Relaxed structures from a DFT study of C on Ge's site in GeO2 (P3121)

They can include metastable forms and reference structures, such as a clean host or a free molecule. Learned potentials proposed many of the starting structures, and made any amorphous part.

A periodic cell (CGe23O48, charge +4), relaxed in r2SCAN with forces of up to 0.81 eV/Å left:
72
Lattice="-4.9875 -8.6387 0 -9.9751 0 0 0 0 -11.3487" pbc="T T T"
Ge -8.676 -6.366 -11.335
Ge -1.164 -1.928 -11.305
Ge -6.18 -2.077 -11.203
O -9.357 -4.781 -10.925
O -4.162 -4.446 -10.874
O -1.836 -0.38 -10.843
O -6.923 -0.499 -10.544
O -12.425 -7.112 -10.143
O -8.899 -7.372 -9.893
O -6.414 -3.132 -9.838
O -11.201 -2.929 -9.81
C -11.942 -8.275 -9.636
Ge -5.271 -4.443 -9.482
Ge -10.129 -4.245 -9.477
Ge -2.87 -0.094 -9.438
O -12.515 -6.086 -9.176
O -6.122 -5.944 -9.174
O -3.905 -1.456 -9.013
O -11.154 -5.763 -8.779
O -11.592 -8.395 -8.423
O -9.096 -4.309 -8.071
O -6.863 -8.404 -8.013
O -4.339 -4.09 -8.031
Ge -6.117 -6.858 -7.661
Ge -3.72 -2.499 -7.593
Ge -11.112 -6.982 -7.315
O -4.48 -7.091 -7.068
O -2.061 -2.774 -7.075
O -9.458 -7.218 -6.92
Ge -8.668 -3.363 -6.658
O -6.981 -2.973 -6.746
O -6.963 -5.992 -6.349
O -12.054 -6.127 -6.175
O -9.549 -1.928 -6.226
O -4.504 -1.715 -6.213
Ge -8.504 -6.403 -5.655
Ge -1.273 -1.994 -5.716
Ge -3.773 -6.335 -5.649
Ge -6.093 -1.994 -5.551
O -9.124 -4.667 -5.343
O -6.811 -0.4 -5.254
O -1.811 -0.402 -5.212
O -4.265 -4.725 -5.116
O -11.347 -3.051 -4.289
O -13.867 -7.356 -4.227
O -8.667 -7.268 -4.155
O -6.173 -2.908 -4.03
Ge -10.22 -4.293 -3.829
Ge -7.803 -0.044 -3.801
Ge -5.293 -4.387 -3.731
Ge -2.732 -0.073 -3.745
O -11.005 -5.838 -3.628
O -6.369 -5.683 -3.287
O -8.772 -1.437 -3.338
O -3.829 -1.381 -3.281
O -11.809 -8.266 -2.396
O -9.207 -4.006 -2.434
O -6.707 -8.386 -2.339
O -4.242 -4.004 -2.224
Ge -11.064 -6.708 -2.082
Ge -6.214 -6.766 -1.88
Ge -8.641 -2.418 -1.879
Ge -3.703 -2.265 -1.777
O -4.513 -6.793 -1.391
O -9.535 -7.105 -1.332
O -2.086 -2.687 -1.259
O -6.989 -2.614 -1.298
O -11.951 -5.597 -1
Ge -3.692 -5.322 -0.95
O -7.039 -6.038 -0.511
O -9.473 -1.768 -0.466
O -4.599 -1.576 -0.427

A periodic cell (CGe23O48, charge +2), relaxed in r2SCAN with forces of up to 0.85 eV/Å left:
72
Lattice="-4.9875 -8.6387 0 -9.9751 0 0 0 0 -11.3487" pbc="T T T"
Ge -8.609 -6.223 -11.327
Ge -6.108 -2.108 -11.269
Ge -11.027 -1.896 -11.277
O -9.231 -4.632 -10.92
O -6.97 -0.571 -10.864
O -1.787 -0.344 -10.903
O -4.035 -4.517 -10.786
O -8.796 -7.3 -9.943
O -6.274 -3.13 -9.862
C -12.049 -8.542 -9.768
O -11.036 -2.807 -9.771
O -13.156 -7.817 -9.729
Ge -10.164 -4.301 -9.454
Ge -2.814 -0.045 -9.487
Ge -5.169 -4.449 -9.419
O -6.037 -5.924 -9.062
O -11.263 -5.605 -9.138
O -3.769 -1.472 -9.065
O -11.213 -8.485 -8.842
O -13.25 -7.162 -8.485
O -8.989 -4.163 -8.143
O -6.855 -8.376 -8.029
O -4.288 -4.035 -7.959
Ge -11.502 -6.787 -7.845
Ge -3.644 -2.437 -7.591
Ge -6.214 -6.812 -7.54
O -9.881 -7.159 -7.117
O -1.999 -2.721 -7.037
Ge -8.649 -3.372 -6.654
O -6.945 -3.01 -6.659
O -4.885 -7.147 -6.474
O -7.347 -5.946 -6.485
O -12.137 -6.036 -6.352
O -4.468 -1.667 -6.222
O -9.482 -1.915 -6.149
Ge -8.905 -6.454 -5.876
Ge -1.217 -1.93 -5.684
Ge -3.699 -6.255 -5.559
Ge -6.047 -1.972 -5.536
O -9.296 -4.658 -5.398
O -6.798 -0.409 -5.241
O -1.811 -0.348 -5.228
O -4.187 -4.629 -5.032
O -8.869 -7.325 -4.337
O -11.336 -2.949 -4.228
O -13.599 -7.185 -4.054
O -6.089 -2.842 -3.979
Ge -7.795 -8.633 -3.82
Ge -10.24 -4.248 -3.84
Ge -7.684 -0.006 -3.76
Ge -5.231 -4.332 -3.666
O -11.09 -5.745 -3.554
O -6.32 -5.636 -3.277
O -8.706 -1.359 -3.296
O -3.751 -1.402 -3.283
O -9.154 -3.974 -2.498
O -11.583 -8.315 -2.404
O -6.791 -8.285 -2.409
O -4.144 -4.036 -2.159
Ge -10.98 -6.703 -2.06
Ge -6.199 -6.726 -1.879
Ge -8.566 -2.416 -1.89
Ge -3.56 -2.29 -1.784
O -9.382 -6.944 -1.4
O -4.502 -6.826 -1.373
O -6.928 -2.753 -1.327
O -1.955 -2.706 -1.237
O -11.913 -5.773 -0.86
Ge -3.635 -5.403 -0.865
O -6.943 -5.968 -0.485
O -9.4 -1.683 -0.53
O -4.51 -1.623 -0.472

A periodic cell (CGe23O48, charge +3, atomic moments summing to 0.9 μB), relaxed in r2SCAN with forces of up to 1.02 eV/Å left:
72
Lattice="-4.9875 -8.6387 0 -9.9751 0 0 0 0 -11.3487" pbc="T T T"
Ge -8.634 -6.265 -11.329
Ge -11.051 -1.896 -11.285
Ge -6.115 -2.122 -11.24
O -9.189 -4.65 -10.899
O -1.803 -0.349 -10.884
O -4.163 -4.485 -10.837
O -6.966 -0.548 -10.712
O -8.898 -7.369 -9.969
O -13.134 -7.573 -9.867
O -6.316 -3.083 -9.802
O -11.012 -2.805 -9.769
C -12.052 -8.461 -9.695
Ge -2.866 -0.075 -9.496
Ge -5.238 -4.446 -9.419
Ge -10.099 -4.263 -9.446
O -6.168 -5.889 -9.078
O -11.187 -5.603 -9.089
O -3.824 -1.498 -9.067
O -13.238 -6.753 -8.84
O -11.387 -8.409 -8.646
O -8.971 -4.186 -8.09
O -6.917 -8.384 -8.033
O -4.284 -4.084 -7.989
Ge -11.256 -6.706 -7.732
Ge -6.22 -6.839 -7.586
Ge -3.652 -2.481 -7.604
O -9.658 -7.099 -7.088
O -2.001 -2.748 -7.053
O -4.639 -7.17 -6.897
Ge -8.64 -3.327 -6.628
O -6.936 -2.991 -6.643
O -12.079 -6.134 -6.306
O -7.122 -6.014 -6.305
O -9.504 -1.88 -6.176
O -4.442 -1.7 -6.224
Ge -8.739 -6.415 -5.77
Ge -1.238 -1.934 -5.7
Ge -3.719 -6.352 -5.639
Ge -6.01 -1.984 -5.51
O -9.224 -4.643 -5.354
O -6.731 -0.41 -5.205
O -1.802 -0.341 -5.23
O -4.245 -4.749 -5.1
O -8.836 -7.316 -4.267
O -13.754 -7.34 -4.187
O -11.334 -2.961 -4.249
O -6.043 -2.88 -3.973
Ge -10.25 -4.256 -3.823
Ge -7.712 -0.047 -3.773
Ge -2.779 -0.012 -3.797
Ge -5.23 -4.398 -3.695
O -11.133 -5.742 -3.553
O -8.672 -1.454 -3.339
O -3.757 -1.402 -3.292
O -6.358 -5.646 -3.247
O -11.709 -8.272 -2.368
O -6.76 -8.328 -2.386
O -9.212 -3.999 -2.438
O -4.137 -4.045 -2.2
Ge -11.027 -6.686 -2.047
Ge -6.2 -6.754 -1.864
Ge -8.592 -2.436 -1.879
Ge -3.598 -2.291 -1.793
O -9.426 -6.952 -1.405
O -4.488 -6.81 -1.41
O -6.96 -2.742 -1.281
O -2.007 -2.72 -1.211
Ge -3.657 -5.369 -0.888
O -11.933 -5.747 -0.825
O -6.956 -6.044 -0.453
O -9.428 -1.652 -0.548
O -4.554 -1.593 -0.488

A periodic cell (CGe53O108, charge +4), relaxed in r2SCAN:
162
Lattice="7.4813 -4.3193 -11.3487 0 8.6387 -11.3487 7.4813 4.3193 11.3487" pbc="T T T"
O 7.952 2.475 -17.519
Ge 6.252 2.439 -16.996
O 5.748 4.023 -16.484
O 8.585 5.58 -15.654
O 6.232 1.372 -15.554
O 3.687 5.747 -15.622
Ge 7.202 0.001 -15.165
Ge 9.716 4.315 -15.217
Ge 4.681 4.396 -15.106
O 8.743 2.882 -14.784
O 11.189 7.208 -14.652
O 6.138 7.371 -14.652
O 10.677 4.622 -13.772
O 8.314 0.328 -13.702
O 5.649 4.769 -13.678
Ge 8.878 2.082 -13.24
Ge 11.342 6.175 -13.223
Ge 6.331 6.331 -13.239
O 5.547 1.722 -12.788
O 7.994 6.045 -12.761
O 3.021 6.181 -12.679
Ge 8.793 -0.976 -12.342
O 7.975 2.752 -11.917
O 10.512 6.909 -11.855
O 5.524 7.045 -11.805
Ge 6.313 2.448 -11.379
Ge 8.838 6.714 -11.362
Ge 11.349 2.408 -11.339
Ge 3.93 6.6 -11.263
Ge 13.791 6.649 -11.283
O 8.317 -0.1 -10.933
O 5.705 4.017 -10.874
O 10.731 3.971 -10.867
O 13.15 8.23 -10.864
O 8.23 8.292 -10.867
O 3.2 8.191 -10.535
O 11.138 1.289 -9.954
O 6.159 1.376 -9.978
O 8.634 5.647 -9.965
O 3.674 5.633 -9.843
O 13.733 5.664 -9.803
C 3.154 9.051 -9.643
Ge 7.229 0.055 -9.53
Ge 9.69 4.335 -9.471
Ge 12.143 8.627 -9.467
Ge 4.74 4.28 -9.42
Ge 7.243 8.618 -9.445
O 6.313 -1.394 -9.14
O 3.716 2.922 -9.009
O 8.704 2.942 -9.04
O 6.181 7.289 -8.986
O 11.127 7.28 -8.975
O 3.499 8.95 -8.415
O 8.265 0.345 -8.133
O 10.69 4.664 -8.057
O 13.163 9.014 -8.074
O 5.753 4.652 -8.031
O 8.228 8.995 -8.033
Ge 6.309 -2.359 -7.65
Ge 3.927 1.882 -7.602
Ge 8.905 1.912 -7.619
Ge 6.394 6.228 -7.585
Ge 11.296 6.238 -7.56
O 7.981 -2.659 -7.143
O 10.573 1.648 -7.1
O 5.581 1.679 -7.068
O 8.051 6.02 -7.065
O 12.95 5.961 -6.995
O 5.633 10.151 -6.938
O 2.978 5.72 -6.811
Ge 1.289 5.338 -6.666
O 5.524 -1.593 -6.262
O 3.044 2.686 -6.276
O 5.501 6.994 -6.26
O 8.107 2.605 -6.21
O 10.522 6.962 -6.152
O 10.442 -1.846 -6.147
O 13.029 2.594 -6.122
Ge 8.711 -1.988 -5.698
Ge 3.871 -1.86 -5.698
Ge 1.461 2.264 -5.699
Ge 6.435 2.424 -5.71
Ge 11.33 2.362 -5.668
Ge 8.854 6.716 -5.652
Ge 3.918 6.658 -5.619
O 0.858 4.017 -5.266
O 5.867 4.039 -5.263
O 3.209 8.259 -5.313
O 8.207 -0.388 -5.218
O 3.205 -0.306 -5.162
O 10.733 3.938 -5.185
O 8.213 8.277 -5.151
O 11.163 1.286 -4.271
O 6.24 1.409 -4.273
O 8.671 5.653 -4.254
O 1.265 1.434 -4.179
O 3.823 5.711 -4.14
O 6.242 9.963 -4.138
Ge 12.176 -0.07 -3.804
Ge 7.223 0.032 -3.801
Ge 4.887 4.333 -3.83
Ge 9.715 4.319 -3.787
Ge 2.24 0.002 -3.715
Ge 7.279 8.599 -3.691
O 3.872 2.916 -3.555
O 13.721 2.952 -3.393
O 8.681 2.98 -3.306
O 11.164 7.337 -3.317
O 6.219 7.274 -3.23
O 8.631 11.677 -3.224
O 8.248 0.344 -2.402
O 13.248 0.311 -2.438
O 10.752 4.691 -2.405
O 3.19 0.447 -2.296
O 5.797 4.616 -2.349
O 8.311 9 -2.316
Ge 3.942 2.015 -2.046
Ge 8.886 1.911 -1.921
Ge 13.76 1.899 -1.941
Ge 11.339 6.271 -1.915
Ge 6.412 6.193 -1.846
Ge 8.807 10.609 -1.817
O 10.552 1.671 -1.419
O 0.502 1.866 -1.439
O 8.078 5.976 -1.351
O 5.489 1.627 -1.331
O 2.999 5.989 -1.345
O 5.505 10.198 -1.307
O 3.029 3.085 -0.94
O 12.979 2.684 -0.585
O 8.063 2.587 -0.502
O 10.554 6.974 -0.496
O 5.554 6.851 -0.44
O 7.985 11.253 -0.405
Ge 6.414 2.32 -0.003
Ge 11.326 2.403 -0.014
Ge 8.899 6.698 0.035
O 5.733 3.898 0.436
O 10.701 3.969 0.481
O 8.214 8.254 0.518
O 2.652 1.567 1.196
O 6.157 1.305 1.424
O 11.158 1.364 1.402
O 8.697 5.669 1.458
Ge 4.878 4.459 1.826
Ge 9.714 4.302 1.905
Ge 7.202 8.557 1.92
O 2.535 2.622 2.171
O 8.644 2.988 2.389
O 6.152 7.213 2.397
O 3.875 2.955 2.591
O 5.765 4.615 3.312
O 10.738 4.637 3.316
O 8.283 8.718 3.324
Ge 8.877 1.923 3.779
Ge 6.358 6.211 3.839
Ge 3.977 1.729 4.047
O 10.55 1.717 4.267
O 8.011 5.892 4.348
O 8.084 2.63 5.202
Ge 6.472 2.332 5.796
O 5.672 3.863 6.117

A periodic cell (CGe53O108, charge +3, atomic moments summing to 0.9 μB), relaxed in r2SCAN with forces of up to 0.31 eV/Å left:
162
Lattice="7.4813 -4.3193 -11.3487 0 8.6387 -11.3487 7.4813 4.3193 11.3487" pbc="T T T"
O 7.812 5.835 -18.301
O 7.936 2.5 -17.504
Ge 6.234 2.442 -16.985
O 5.7 4.023 -16.494
O 8.643 5.61 -15.591
O 3.632 5.738 -15.614
O 6.248 1.397 -15.525
Ge 9.729 4.301 -15.17
Ge 7.214 0.02 -15.12
Ge 4.645 4.396 -15.108
O 8.758 2.869 -14.713
O 6.138 7.341 -14.662
O 11.135 7.235 -14.635
O 8.335 0.3 -13.652
O 10.706 4.614 -13.738
O 5.638 4.75 -13.692
Ge 8.911 2.05 -13.178
Ge 11.329 6.191 -13.218
Ge 6.333 6.306 -13.249
O 5.533 1.685 -12.767
O 7.983 6.007 -12.743
O 2.978 6.073 -12.715
Ge 8.784 -1.036 -12.272
O 7.963 2.715 -11.883
O 10.498 6.907 -11.842
O 5.485 7.027 -11.847
Ge 6.303 2.405 -11.352
Ge 3.885 6.587 -11.323
Ge 8.828 6.685 -11.344
Ge 13.796 6.689 -11.294
O 8.307 -0.142 -10.879
O 5.692 3.979 -10.863
O 10.709 3.975 -10.889
O 8.218 8.266 -10.879
O 13.143 8.262 -10.853
O 3.058 8.165 -10.732
O 6.14 1.327 -9.958
O 8.624 5.613 -9.953
O 11.272 1.397 -9.894
O 3.666 5.649 -9.871
O 13.773 5.721 -9.807
C 2.925 8.872 -9.708
Ge 7.208 0.009 -9.487
Ge 9.688 4.297 -9.473
Ge 7.191 8.618 -9.491
Ge 12.096 8.61 -9.471
Ge 4.716 4.29 -9.425
O 6.27 -1.424 -9.083
O 3.684 2.936 -9.008
O 8.697 2.911 -9.031
O 11.124 7.225 -8.998
O 6.173 7.25 -9.04
O 9.176 -2.389 -8.842
O 3.596 8.918 -8.652
O 8.218 0.323 -8.08
O 10.681 4.633 -8.052
O 8.149 8.988 -8.06
O 5.716 4.66 -8.028
O 13.062 9 -8.043
Ge 6.218 -2.385 -7.591
Ge 3.881 1.89 -7.605
Ge 8.883 1.89 -7.601
Ge 6.378 6.24 -7.605
Ge 11.284 6.21 -7.56
O 10.539 1.627 -7.061
O 5.535 1.669 -7.07
O 8.031 6.014 -7.075
O 5.401 10.227 -7.099
O 12.938 5.944 -6.977
O 2.993 5.727 -6.766
Ge 1.298 5.372 -6.638
O 10.383 -1.855 -6.296
O 5.402 -1.566 -6.261
O 3.029 2.695 -6.254
O 5.509 7.007 -6.266
O 8.058 2.61 -6.218
O 10.504 6.956 -6.169
O 13.003 2.633 -6.141
Ge 8.734 -2.006 -5.68
Ge 3.76 -1.867 -5.696
Ge 1.434 2.295 -5.689
Ge 6.392 2.411 -5.712
Ge 11.318 2.378 -5.663
Ge 8.832 6.726 -5.668
Ge 3.941 6.678 -5.586
O 3.18 8.238 -5.272
O 8.184 -0.406 -5.225
O 3.114 -0.301 -5.18
O 5.804 4.01 -5.247
O 10.707 3.957 -5.195
O 0.851 4.052 -5.242
O 8.222 8.305 -5.19
O 6.194 1.379 -4.286
O 8.648 5.665 -4.268
O 6.098 9.93 -4.282
O 11.15 1.342 -4.236
O 1.234 1.474 -4.163
O 3.843 5.734 -4.101
Ge 12.13 -0.055 -3.805
Ge 7.202 0.017 -3.813
Ge 4.876 4.331 -3.789
Ge 9.688 4.329 -3.797
Ge 7.201 8.644 -3.793
Ge 2.193 0.029 -3.713
O 3.788 2.98 -3.454
O 13.696 2.989 -3.37
O 8.657 2.985 -3.323
O 6.217 7.261 -3.33
O 11.155 7.32 -3.314
O 8.602 11.69 -3.237
O 8.222 0.349 -2.415
O 13.217 0.326 -2.448
O 10.723 4.687 -2.406
O 8.183 9.036 -2.374
O 3.208 0.424 -2.323
O 5.833 4.638 -2.345
Ge 3.932 1.996 -2.001
Ge 8.866 1.914 -1.937
Ge 13.72 1.912 -1.938
Ge 6.425 6.241 -1.901
Ge 11.331 6.258 -1.908
Ge 8.77 10.601 -1.85
O 5.528 1.692 -1.375
O 10.536 1.677 -1.436
O 0.462 1.848 -1.435
O 8.09 6.041 -1.386
O 3.014 5.923 -1.264
O 5.506 10.258 -1.326
O 2.994 2.903 -0.779
O 12.948 2.671 -0.559
O 8.078 2.599 -0.511
O 5.569 6.987 -0.54
O 10.56 6.967 -0.485
O 7.984 11.285 -0.433
Ge 6.415 2.399 -0.011
Ge 11.286 2.393 -0.008
Ge 3.93 6.744 0.03
Ge 8.894 6.722 0.028
O 5.817 3.994 0.443
O 10.684 3.962 0.5
O 8.248 8.291 0.522
O 6.146 1.312 1.358
O 11.098 1.335 1.393
O 8.668 5.679 1.437
O 1.819 1.079 1.475
Ge 9.663 4.302 1.9
Ge 4.834 4.366 1.854
Ge 7.234 8.609 1.923
O 3.802 2.995 2.241
O 8.592 2.988 2.366
O 6.162 7.302 2.407
O 5.785 4.653 3.306
O 10.667 4.654 3.322
O 8.338 8.797 3.306
Ge 3.798 1.952 3.645
Ge 8.754 1.927 3.772
Ge 6.329 6.242 3.816
O 10.42 1.71 4.287
O 7.994 5.971 4.338
O 7.897 2.614 5.154
Ge 6.234 2.32 5.639
O 5.582 3.892 6.096

A periodic cell (CGe23O48, charge +2), relaxed in r2SCAN with forces of up to 0.85 eV/Å left:
72
Lattice="-4.9875 -8.6387 0 -9.9751 0 0 0 0 -11.3487" pbc="T T T"
Ge -6.054 -1.97 -11.261
O -9.392 -4.764 -11.164
O -4.115 -4.81 -10.789
O -6.916 -0.415 -10.776
O -1.698 -0.332 -10.783
O -8.878 -7.331 -10.077
O -13.287 -7.517 -10.024
O -11.37 -3.054 -10.037
O -6.207 -3.031 -9.889
C -12.298 -8.306 -9.811
Ge -10.441 -4.51 -9.779
Ge -2.859 -0.006 -9.493
Ge -5.18 -4.393 -9.439
O -11.566 -5.734 -9.184
O -6.205 -5.768 -9.08
O -3.88 -1.366 -9.029
O -11.738 -8.343 -8.656
O -9.307 -4.579 -8.373
O -9.077 -3.126 -8.233
O -6.973 -8.252 -8.008
O -4.233 -3.983 -8.005
Ge -11.32 -6.749 -7.772
Ge -6.248 -6.712 -7.597
Ge -3.641 -2.375 -7.592
O -9.691 -7.06 -7.169
O -1.956 -2.503 -7.082
O -4.628 -6.999 -6.999
O -6.939 -2.807 -6.622
Ge -8.657 -2.995 -6.521
O -7.192 -5.845 -6.37
O -12.089 -6.123 -6.338
O -4.413 -1.615 -6.188
Ge -8.818 -6.24 -5.87
O -9.517 -1.609 -5.889
Ge -3.754 -6.228 -5.682
Ge -1.302 -1.732 -5.641
O -9.335 -4.467 -5.458
Ge -5.98 -1.869 -5.457
O -4.275 -4.622 -5.181
O -6.755 -0.313 -5.186
O -1.895 -0.15 -5.193
O -8.912 -7.094 -4.339
O -11.463 -2.882 -4.289
O -13.796 -7.226 -4.233
O -6.144 -2.84 -3.999
Ge -12.754 -8.565 -3.78
Ge -7.875 -8.425 -3.766
Ge -10.312 -4.11 -3.833
Ge -5.156 -4.264 -3.685
O -11.196 -5.568 -3.456
O -6.192 -5.614 -3.265
O -3.894 -1.157 -3.294
O -8.786 -1.237 -3.211
O -9.13 -3.856 -2.57
O -11.699 -8.187 -2.421
O -6.803 -8.181 -2.392
O -4.114 -3.877 -2.318
Ge -10.984 -6.635 -2.052
Ge -6.053 -6.682 -1.872
Ge -3.614 -2.232 -1.911
Ge -8.569 -2.327 -1.846
O -9.323 -6.971 -1.586
O -1.921 -2.436 -1.48
O -4.414 -7.066 -1.334
O -6.914 -2.577 -1.309
O -11.818 -5.973 -0.622
O -6.884 -5.969 -0.487
O -4.436 -1.58 -0.465
O -9.399 -1.765 -0.4
Ge -13.447 -6.301 -0.074
Ge -8.57 -6.292 -0.131
Ge -1.13 -1.894 -0.003

A periodic cell (CGe53O108, charge +2), relaxed in r2SCAN with forces of up to 0.13 eV/Å left:
162
Lattice="7.4813 -4.3193 -11.3487 0 8.6387 -11.3487 7.4813 4.3193 11.3487" pbc="T T T"
O 7.941 2.632 -17.22
Ge 6.186 2.497 -16.948
O 5.656 4.085 -16.461
O 8.619 5.656 -15.622
O 3.592 5.797 -15.569
Ge 7.185 0.092 -15.151
Ge 9.693 4.356 -15.139
Ge 4.624 4.468 -15.066
O 11.117 7.324 -14.659
O 8.68 3.011 -14.618
O 6.15 7.377 -14.638
O 8.334 0.377 -13.867
O 10.703 4.7 -13.737
O 5.612 4.814 -13.649
Ge 11.342 6.267 -13.262
Ge 8.925 1.94 -13.246
Ge 6.325 6.364 -13.206
O 5.599 1.742 -12.814
O 7.983 6.048 -12.728
O 2.999 6.171 -12.696
O 8.086 2.528 -11.815
O 10.536 6.945 -11.846
O 5.487 7.107 -11.813
Ge 6.393 2.369 -11.364
Ge 13.79 6.608 -11.312
Ge 3.866 6.717 -11.281
Ge 8.869 6.702 -11.344
O 5.792 3.946 -10.852
O 10.771 3.918 -10.857
O 8.238 8.271 -10.86
O 8.266 -0.53 -10.82
O 13.232 8.189 -10.781
O 3.057 8.294 -10.753
O 6.178 1.249 -10.014
O 11.106 1.245 -10.006
O 13.546 5.449 -9.989
O 8.683 5.611 -9.97
O 3.712 5.669 -9.898
C 2.681 9.021 -9.765
Ge 7.203 -0.072 -9.475
Ge 4.761 4.308 -9.468
Ge 9.729 4.285 -9.476
Ge 7.189 8.619 -9.488
Ge 12.135 8.602 -9.461
O 6.17 -1.423 -9.03
O 3.71 2.967 -9.045
O 8.664 2.963 -9.005
O 6.154 7.273 -9.011
O 11.093 7.262 -9.003
O 3.259 8.958 -8.607
O 0.865 5.454 -8.212
O 8.199 0.327 -8.078
O 10.726 4.65 -8.059
O 8.149 8.99 -8.057
O 5.718 4.678 -8.033
O 13.061 8.984 -8.005
Ge 6.221 -2.402 -7.556
Ge 3.856 1.915 -7.642
Ge 8.83 1.905 -7.605
Ge 6.377 6.249 -7.589
Ge 11.307 6.239 -7.578
O 7.886 -2.691 -7.072
O 5.5 1.683 -7.081
O 10.497 1.666 -7.092
O 8.045 6.031 -7.095
O 5.389 10.167 -7.126
O 12.988 6.088 -7.047
O 3.045 5.785 -6.646
Ge 1.328 5.58 -6.51
O 10.4 -1.874 -6.29
O 2.947 2.69 -6.319
O 5.414 -1.61 -6.2
O 8.015 2.624 -6.212
O 12.972 2.608 -6.223
O 5.573 7.016 -6.206
O 10.52 6.964 -6.174
Ge 1.321 2.338 -5.805
Ge 8.736 -1.971 -5.713
Ge 3.748 -1.857 -5.683
Ge 6.346 2.415 -5.711
Ge 11.292 2.408 -5.701
Ge 8.844 6.744 -5.688
Ge 4.007 6.74 -5.492
O 0.757 4.106 -5.401
O 8.181 -0.374 -5.237
O 3.058 -0.292 -5.244
O 5.704 3.99 -5.237
O 10.697 3.989 -5.225
O 3.219 8.285 -5.2
O 8.227 8.318 -5.206
O 6.174 1.38 -4.29
O 11.147 1.379 -4.272
O 1.186 1.512 -4.261
O 13.512 5.627 -4.277
O 8.651 5.683 -4.289
O 6.11 9.947 -4.316
O 3.864 5.775 -4.031
Ge 7.215 0.041 -3.812
Ge 12.153 0.005 -3.832
Ge 2.151 0.086 -3.779
Ge 9.709 4.363 -3.805
Ge 7.223 8.68 -3.799
Ge 4.827 4.329 -3.744
O 13.821 2.943 -3.394
O 3.729 3.014 -3.34
O 8.682 3.022 -3.316
O 6.221 7.324 -3.284
O 11.142 7.378 -3.3
O 13.251 0.355 -2.488
O 3.233 0.392 -2.42
O 8.261 0.381 -2.433
O 5.876 4.629 -2.364
O 10.776 4.718 -2.439
O 8.26 9.09 -2.433
Ge 3.956 1.929 -1.973
Ge 13.888 1.895 -1.952
Ge 8.893 1.945 -1.935
Ge 6.443 6.234 -1.909
Ge 11.395 6.284 -1.935
Ge 8.796 10.66 -1.859
O 5.607 1.66 -1.455
O 10.567 1.695 -1.457
O 8.128 5.95 -1.489
O 0.562 1.546 -1.354
O 3.099 5.977 -1.409
O 5.54 10.346 -1.442
O 3.121 2.588 -0.551
O 13.055 2.634 -0.588
O 8.081 2.616 -0.511
O 5.592 6.904 -0.501
O 10.593 6.952 -0.506
O 7.997 11.198 -0.382
Ge 1.47 2.309 -0.062
Ge 11.388 2.38 -0.056
Ge 8.919 6.639 -0.074
Ge 6.409 2.371 -0.042
Ge 3.912 6.669 -0.004
O 8.088 8.15 0.295
O 5.734 3.923 0.442
O 10.76 3.943 0.455
O 6.141 1.302 1.344
O 11.174 1.329 1.346
O 1.683 1.189 1.407
O 8.694 5.623 1.353
Ge 6.968 8.29 1.64
Ge 4.692 4.26 1.824
Ge 9.714 4.27 1.839
O 5.941 6.983 2.226
O 3.603 2.945 2.272
O 8.656 2.951 2.32
O 8.05 8.318 3.094
O 5.634 4.506 3.302
O 10.685 4.665 3.267
Ge 3.774 1.881 3.65
Ge 8.768 1.929 3.758
Ge 6.222 6.102 3.752
O 10.423 1.691 4.304
O 7.9 5.876 4.269
O 7.867 2.649 5.093
Ge 6.214 2.325 5.595
O 5.556 3.894 6.05
O 8.559 3.13 8.126

A periodic cell (CGe23O48, charge +4), relaxed in HSE06 with forces of up to 0.42 eV/Å left:
72
Lattice="-4.9875 -8.6387 0 -9.9751 0 0 0 0 -11.3487" pbc="T T T"
Ge -8.695 -6.377 -11.343
Ge -1.186 -1.944 -11.285
Ge -6.204 -2.083 -11.227
O -9.338 -4.811 -10.882
O -4.152 -4.491 -10.874
O -1.826 -0.419 -10.803
O -6.913 -0.521 -10.508
O -12.308 -7.112 -10.164
O -8.867 -7.388 -9.93
O -6.374 -3.139 -9.888
O -11.169 -2.96 -9.826
C -11.89 -8.285 -9.642
Ge -5.236 -4.411 -9.496
Ge -10.098 -4.237 -9.477
Ge -2.841 -0.066 -9.43
O -12.452 -6.104 -9.227
O -6.088 -5.873 -9.143
O -3.861 -1.395 -8.969
O -11.154 -5.752 -8.781
O -11.549 -8.379 -8.429
O -9.141 -4.272 -8.053
O -4.318 -4.016 -8.081
O -6.842 -8.321 -8.048
Ge -6.107 -6.804 -7.673
Ge -3.728 -2.455 -7.589
Ge -11.091 -6.957 -7.344
O -4.508 -7.046 -7.055
O -2.107 -2.733 -7.035
O -9.471 -7.176 -6.913
O -7.03 -2.994 -6.689
Ge -8.692 -3.382 -6.633
O -6.988 -5.998 -6.372
O -12.062 -6.205 -6.194
O -9.586 -1.987 -6.196
O -4.574 -1.728 -6.249
Ge -8.495 -6.415 -5.668
Ge -1.285 -2.035 -5.686
Ge -3.756 -6.375 -5.649
Ge -6.116 -2.022 -5.544
O -9.115 -4.688 -5.339
O -6.832 -0.473 -5.198
O -1.812 -0.474 -5.167
O -4.237 -4.797 -5.078
O -13.843 -7.405 -4.267
O -11.336 -3.12 -4.306
O -8.621 -7.292 -4.204
O -6.09 -2.928 -4.045
Ge -10.205 -4.318 -3.825
Ge -7.804 -0.064 -3.786
Ge -5.265 -4.405 -3.741
Ge -2.716 -0.072 -3.741
O -10.945 -5.853 -3.614
O -6.361 -5.642 -3.266
O -8.782 -1.407 -3.289
O -3.794 -1.352 -3.235
O -9.211 -3.969 -2.463
O -6.709 -8.331 -2.368
O -11.831 -8.229 -2.413
O -4.237 -3.991 -2.23
Ge -11.094 -6.698 -2.085
Ge -6.23 -6.738 -1.894
Ge -8.682 -2.406 -1.873
Ge -3.711 -2.257 -1.773
O -4.554 -6.736 -1.411
O -9.604 -7.071 -1.298
O -7.058 -2.578 -1.274
O -2.135 -2.669 -1.209
O -12.002 -5.589 -1.066
Ge -3.715 -5.303 -0.971
O -7.087 -6.075 -0.542
O -9.535 -1.79 -0.49
O -4.643 -1.619 -0.455
